Calculated properties

crystal & space group & case & experiment & method & remark & result \\
\hline
PdAl$_2$Se$_4$ & I-42m & - & - & AM05 & - & density of states within about 0.2 eV of the Fermi level 0.602 states/eV per atom \\
Ti2RuPdGa2 & P-6m2 & at 12 GPa & - & r2SCAN meta-GGA & without LO-TO splitting & highest zone-center phonon 339 cm-1 \\
Sr$_2$Li$_2$SSeF$_2$ & P4mm & - & - & r2SCAN meta-GGA & - & static dielectric constant 10 \\
ordered Mg$_{0.2}$Zn$_{0.8}$Se & R3m & - & - & r2SCAN meta-GGA & - & theoretical smallest direct gap 1.990 eV \\
TlHF$_2$ & R-3m & -1% axial strain in the [0001] direction & - & DD-r²SCANH & - & theoretical smallest direct gap 7.654 eV \\
InGa$_2$N$_3$ & Imm2 & - & - & SCAN0 & - & theoretical band gap 2.7 eV \\
Ni3In & Pm-3m & -1.2% uniaxial strain along [001] & - & r2SCAN meta-GGA & - & lowest optical phonon at the zone centre (negative if imaginary) 136.8 cm⁻¹ \\
Zn$_4$GaSn & Pmmm & - & - & PET-OMat-S (machine-learned potential) & - & lowest optical phonon at the zone centre (negative if imaginary) 28.53 cm⁻¹ \\
WPt$_2$Ni$_2$ & C2/m & - & - & HSE06 hybrid DFT & - & lowest optical phonon at the zone centre (negative if imaginary) 123.9 cm⁻¹ \\
Ta2CB & P-6m2 & - & - & DFT (PBEsol) & - & volume 13 Å³/atom \\
3R-moly disulfide & R3m & -1% axial strain in the [1-100] direction & - & HSE06+D3 & - & theoretical smallest direct gap 2.338 eV; energy relative to the unstrained cell 1.380 meV/atom; uniaxial stress, positive in tension -2.350 GPa \\
Cd$_5$HgZn$_2$S$_8$ & P3m1 & lattice parameters set to Cd$_5$HgZn$_2$Se$_8$ values & - & HSE06 hybrid DFT & - & theoretical smallest direct gap 1.454 eV \\
YSi2 & P6/mmm & +1.6% uniaxial strain along [0001], other dimensions held & - & HSE06 hybrid DFT & - & lowest optical phonon at the zone centre (negative if imaginary) 99.81 cm⁻¹ \\
NaS (disodium disulfide) & R3m & - & NaS (R-3m): volume 26.23 Å³/atom (diffraction) & vdW-DF2 & - & volume 23 Å³/atom \\
ordered P$_2$Se$_{0.5}$S$_{0.5}$ & P-1 & - & - & PBE0+SOC & - & theoretical smallest direct gap 1.792 eV \\
MgPb$_2$Se$_3$ & P-3m1 & ε$_{biax}$ = +2.4% in the (0001) plane, all other strains zero & - & B3LYP & - & theoretical band gap 1.5 eV \\
MgGeN$_2$ (magnesium germanium nitride) & R3m & - & MgGeN2 (Pna21): band gap 4.28 eV (film, optical transmittance) & DFT (PBEsol) & - & theoretical band gap 0.2 eV \\
Nb$_2$VC$_3$ & P-3m1 & - & - & PET-OMAD-S (machine-learned potential) & without LO-TO splitting & highest zone-center phonon 651 cm-1 \\
BaNiZnAs$_2$ & I-4m2 & - & - & HSE06 hybrid DFT & - & theoretical band gap 0.0 eV \\
Hf$_4$PdPt$_3$Ge$_4$ & P-43m & - & - & HSE06 hybrid DFT & without LO-TO splitting & highest zone-center phonon 216 cm-1 \\
Ni3N & P6322 & -1.2% biaxial strain in the (10-10) plane & - & r2SCAN meta-GGA & - & density of states within about 0.2 eV of the Fermi level 0.552 states/eV per atom; energy relative to the unstrained cell 2.632 meV/atom; mean in-plane stress, positive in tension -3.767 GPa \\
Ti$_2$CoAl$_2$ & P-1 & - & - & DFT-LDA & - & density of states within about 0.4 eV of the Fermi level 0.961 states/eV per atom \\
Ti$_2$PtNiGe$_2$ & R3m & +1% axial strain in the [0001] direction & - & r2SCAN meta-GGA & - & mean transverse strain -0.264 % \\
AlB2-type scandium diboride & P6/mmm & ε$_{biax}$ = -1.6% in the (0001) plane & - & DFT (PBEsol) & - & strain normal to the (0001) plane 0.629 % \\